InNaO [P4/mmm, #123] (-2.4% biaxial strain parallel to (001)) was studied in WC, where its calculated electronic band gap equals 0.0 eV.
Within DFT (PBE), KNaFe4As4 [Cmmm] (no spin) is found to have a calculated electronic band gap of 0.0 eV.
ISbSn2 [P-6m2, #187] was studied in DFT-LDA (remark: without LO-TO splitting), where its highest optical phonon frequency at Γ equals 146 1/cm.
zinc-blende InAs [F-43m] (+2.25% shear strain between [001] and [110]) was studied in DFT (PBEsol), where its lowest q = 0 optical phonon frequency ν_opt (minus sign if imaginary) equals 207.7 1/cm.
Within DFT (PBE), Co5Pd [P-6m2, #187] is found to have a density of electronic states g(E) within roughly 0.2 eV on either side of the Fermi level of 0.949 states/eV per atom, a spin polarization near E_F of -65.47 % and a maximum spin magnetic moment on a single atom of 1.818 μ_B.
Within r2SCAN meta-GGA, S2Sb2Te [I4/mmm, #139] (under 1.5 GPa pressure) is found to have a lattice parameter a of 4.471 angstrom, a lattice constant c of 12.49 angstrom, a mass density of 5.790 g/cm³, an average nearest-neighbor distance of 2.837 angstrom, a shortest center-to-vertex distance in the Te coordination polyhedron of 3.591 angstrom and a longest Te–X distance (X = first-shell neighbor) of 3.840 angstrom.
Within rSCAN, AlH6La [R-3m, #166] is found to have a mean atomic volume of 10 Å³ per atom.
Within HSE06@PBE, HLiS [Pmc2_1, #26] is found to have a calculated minimum direct energy gap of 4.553 eV.
InGaAlN3 [Cc] was studied in PET-OMAD-S (machine-learned potential) (remark: without LO-TO splitting), where its highest optical phonon frequency at Γ equals 687 1/cm.
HgNi2Sn [P-6m2, #187] was studied in DFT (PBE), where its calculated electronic band gap equals 0.0 eV.
Within PET-OMat-S (machine-learned potential), Al2Cu [P-3m1] (+4.5% biaxial strain in the (11-20) plane) is found to have an energy relative to the unstrained structure of 30.07 meV atom⁻¹ and a mean biaxial stress (tension positive) of 6.944 GPa.
Within PBEsol+SOC, Cr3Mo [Cmmm, #65] (uniaxially strained by +3% along [010]) is found to have a density of electronic states g(E) within roughly 0.2 eV on either side of the Fermi level of 0.792 states/eV per atom and a Fermi-surface average of v_F of 4.587 10⁵ m/s.
O2Sn [P3_221, #154] was studied in DFT (PBEsol), where its mass density equals 5.059 g/cm³, its average nearest-neighbor distance equals 1.951 angstrom, its lattice parameter a equals 5.237 angstrom, its lattice constant c equals 6.247 angstrom and its avg. NN distance at the Sn site (4 neighbors) equals 1.956 angstrom. Measurements on O2Sn (cassiterite (rutile type), P42/mnm) find a density of 6.8 g/cm³.
Within DFT (PBE), C2HfTi [P4/mmm, #123] is found to have a ΔH_f of -0.9 eV per atom.
cubic O3PbTi was studied in WC, where its mean atomic volume equals 12 Å³ per atom. In the lab, O3PbTi (P4mm) shows a volume of 12.67 Å³/atom (158 K, diffraction).
BaCeCl3N [Ima2, #46] (+3.6% (001) biaxial strain, out-of-plane dimension fixed) was studied in DFT (PBE) (remark: doubtful), where its direction-averaged hole mass m_h (harmonic mean) equals 3.709 m_0.
Within RPBE, Mn2NiPt [Pmmm, #47] (remark: doubtful) is found to have a lowest q = 0 optical phonon frequency ν_opt (minus sign if imaginary) of 106.6 1/cm.
NbReS2Se2 [P-6m2, #187] (uniaxially strained by +1% along [1-100]) was studied in DFT-LDA, where its density of electronic states g(E) within roughly 0.2 eV on either side of the Fermi level equals 0.713 states/eV per atom.
Within DFT-LDA, WMoO4 [Pnc2] is found to have a density of electronic states g(E) within roughly 0.4 eV on either side of the Fermi level of 0.345 states/eV per atom.
trigonal Te [P3121] was studied in DFT (PBE) (remark: doubtful), where its G_Hill equals 16.89 GPa, its modulus of elasticity (Hill average) equals 40.92 GPa, its second-order elastic constant C11 equals 34.08 GPa, its second-order elastic constant C12 equals 7.97 GPa, its second-order elastic constant C13 equals 21.40 GPa and its second-order elastic constant C33 equals 66.39 GPa. As measured, Te (P3121) has a shear modulus of 16 GPa (trigonal), a Young's modulus of 41 GPa, a C11 of 34.4 GPa (trigonal, single crystal, 298 K), a C12 of 8 GPa, a C13 of 25 GPa (single crystal, 295 K, sound velocity) and a C33 of 71 GPa (single crystal).
NbPt3S6Se2 [P2/m, #10] (-3% (100) biaxial strain, out-of-plane dimension fixed) was studied in optB88-vdW (remark: doubtful), where its density of electronic states g(E) within roughly 0.4 eV on either side of the Fermi level equals 0.340 states/eV per atom and its energy relative to the unstrained structure equals 20.52 meV atom⁻¹.
Sr2HfSnO6 [P4/mmm] was studied in vdW-DF-C09 (remark: doubtful: it includes the strain energy of another functional's geometry), where its ΔH_f equals -3.0 eV per atom.
Within DFT (PBE), NbO4Sc [Cmmm, #65] (-1.2% biaxial strain parallel to (010)) is found to have a lattice parameter a of 6.613 angstrom, a unit cell dimension b of 6.946 angstrom, a lattice constant c of 3.091 angstrom, a mass density of 4.721 g/cm³, an average nearest-neighbor distance of 1.988 angstrom and a shortest center-to-vertex distance in the Nb coordination polyhedron of 1.945 angstrom.
CdLi2Se4Si [I-4, #82] (-1.2% biaxial strain parallel to (001)) was studied in DFT (PBEsol), where its m_e* equals 0.25 m_0.
Within DFT (PBE), AlTi [Pm-3m, #221] (keeping the TiCu lattice) is found to have a density of electronic states g(E) within roughly 0.2 eV on either side of the Fermi level of 1.030 states/eV per atom and a Fermi-surface average of v_F of 2.910 10⁵ m/s.
Within optB88-vdW, LuYAl2O6 [P4/mmm] is found to have a calculated electronic band gap of 3.0 eV.
NiFe [P4/nmm] (-2% biaxial strain in the (110) plane) was studied in DFT (PBE) (remark: doubtful), where its spin polarization near E_F equals -55.41 %.
Within DFT (PBE), D022 Al3Nb (under 3 GPa pressure) is found to have a lattice parameter a of 3.824 angstrom, a lattice constant c of 8.565 angstrom, a mass density of 4.609 g/cm³, an average nearest-neighbor distance of 2.704 angstrom, a shortest center-to-vertex distance in the Al coordination polyhedron of 2.704 angstrom and a longest Al–X distance (X = first-shell neighbor) of 2.871 angstrom. When Al3Nb (DO22, I4/mmm) at ambient pressure is measured, the density is 4.5 g/cm³ (approximate). When Al3Nb (I4/mmm) at ambient pressure is measured, a = 3.845, c = 8.601 Å (diffraction).
WMo3S8 [Imm2] (+1.6% biaxial strain in the (010) plane, other dimensions held) was studied in vdW-DF-cx, where its m_e* equals 0.64 m_0.
Within DFT (PBEsol), Ag2BrCl2Li [P3m1, #156] (+1.5% biaxial strain parallel to (0001)) (remark: doubtful) is found to have a direction-averaged hole mass m_h (harmonic mean) of 0.781 m_0.
Bi4CrMo [C2, #5] (uniaxially strained by +1% along [001]) was studied in DFT (PBEsol), where its longest Mo–X distance (X = first-shell neighbor) equals 2.821 angstrom and its strain averaged over the two transverse directions equals -0.313 %.
Al3N2P [P3m1, #156] was studied in MACE-MPA-0 (machine-learned potential), where its B_0 equals 141 GPa.